Calculated properties

PET-OMat-S (machine-learned potential) run on trigonal Cd₃Zn₅S₄Se₄ in P3m1, neutral cadmium vacancy defect (site 2 of 3), 48 atoms per supercell, pure elements as reference finished: ΔE_f = 2.32 eV
HISS run on Sr₃AgIn, (001) slab, t_film ≈ 11 Å, surface ∥ parent {110}_tet, Tl replacing the outermost In (remark: doubtful) finished: density of states N(E) averaged over approximately E_F ± 0.2 eV = 0.736 states/eV per atom
DFT-r2SCAN run on tetragonal Fe₄Ni₅ in I4/mmm finished: formation energy from the elements = -0.08 eV atom⁻¹
rVV10 run on trigonal ordered Zr₀.₂Ti₀.₈Se₂ in P3̄m1, neutral selenium vacancy defect (site 3 of 5), 45 atoms/cell finished: density of states N(E) averaged over approximately E_F ± 0.4 eV = 0.480 states/eV per atom
DFT-r2SCAN run on La2Sc2Sb2P in I4/mmm, (100) surface, 7.2 Å film finished: avg. NN distance r_NN = 2.779 angstrom, extent of the slab's atomic coordinates along the surface normal = 5.497 angstrom, shortest interatomic distance = 2.423 angstrom
DFT-PBEsol run on tetragonal TaPd₆Te in P4/mmm, neutral palladium vacancy defect (next to 8 Pd, 2 Ta and 2 Te), 32 atoms per supercell, pure elements as reference finished: ΔE_f = 1.53 eV
DFT-r2SCAN run on tetragonal Si₄C(101) slab in I4₁/amd, 10.4 Å slab finished: surface energy = 1.21 J m-2
DFT-PBEsol run on orthorhombic K₃Ag₅F₈ in Amm2 finished: volume per atom = 15.6 Å³/atom
DFT-PBEsol run on trigonal SrInGeH in P3m1 finished: computed largest gap near E_F = 0.527 eV, computed energy gap between occupied and unoccupied states = 0.527 eV
SevenNet-0 (machine-learned potential) run on triclinic La₂Si₂O₇ in P1, fluorine-on-oxygen substitution (site 11 of 14), 1/28 substitution finished: substitutional energy = 0.50 eV
DFT-PBEsol run on orthorhombic MnFePt₂Ni₄ in Pmm2, neutral platinum on the nickel site (site 1 of 4), 32 atoms/cell finished: density of states N(E) averaged over approximately E_F ± 0.4 eV = 0.786 states/eV per atom, spin polarisation in the vicinity of the Fermi level = -14.80 %, cell spin magnetic moment = 38.34 μ_B, maximum atom-resolved spin moment = 3.475 μ_B
DFT (LDA) run on cubic Mg₃Ga(311) slab in Pm3̄m, 11.7 Å slab (remark: doubtful: it includes the strain energy of another functional's geometry) finished: surface energy = 0.90 J m-2
r2SCAN+D3(BJ) run on monoclinic ordered Hf₀.₂Zr₀.₈Se₂ in C2/m finished: hole effective mass m_h* harmonically averaged over directions = 0.529 m_e
DFT-PBEsol run on PdTl2Cl6 in Fm-3m finished: formation energy from the elements = -0.77 eV atom⁻¹
MACE-MPA-0 (machine-learned potential) run on cubic YB₆ in Pm3̄m, iridium-on-yttrium substitution, 1/4 substitution finished: substitutional energy = 5.09 eV
r2SCAN+rVV10 run on TiSi, (010) slab, around 8 Å in thickness finished: density of states N(E) averaged over approximately E_F ± 0.2 eV = 0.731 states/eV per atom
r2SCAN+D3(BJ)-ATM run on cubic Fr₂PdBr₆ in Fm3̄m, neutral bromine vacancy defect, 36 atoms per supercell, pure elements as reference finished: ΔE_f = 1.11 eV
DFT-HSE06 run on ScPdIn2 in Cmcm, (001) surface, 14.5 Å film finished: work function = 4.00 eV
DFT-r2SCAN run on RbFeMo2O8 in P-3 (remark: not the ground state) finished: maximum atom-resolved spin moment = 4.145 μ_B [experimental value: ordered moment 3.9 μB (for Fe, 2 K, neutron diffraction)]
DFT (LDA) run on Cu₂ZrS₃, atomically thin sheet finished: computed largest gap near E_F = 0.598 eV, computed energy gap between occupied and unoccupied states = 0.598 eV
HSE12s run on tetragonal Rb₂CrCl₄(100) slab in I4/mmm, 7.4 Å slab finished: net magnetization = 0.57 μB/atom
r2SCAN+D4 run on tetragonal LuAlH₄F₂ in I4/mmm (remark: doubtful: it includes the strain energy of another functional's geometry) finished: formation energy referenced to the Fm3̄m phases of LuAlF₆ and LuAlH₆ = 12.89 meV atom⁻¹
PBEsol+DMFT run on triclinic Cu₃V₂O₈ in P1̄, germanium-on-vanadium substitution, 1/4 substitution finished: largest persistent d-electron local moment in the paramagnet = 0.846 μ_B, maximum short-time (τ = 0) d-shell moment = 0.950 μ_B
DFT-HSE06 run on LuAgSn, (10-10) film, about 8 Å thick, with Au for the outermost Ag finished: work function = 4.72 eV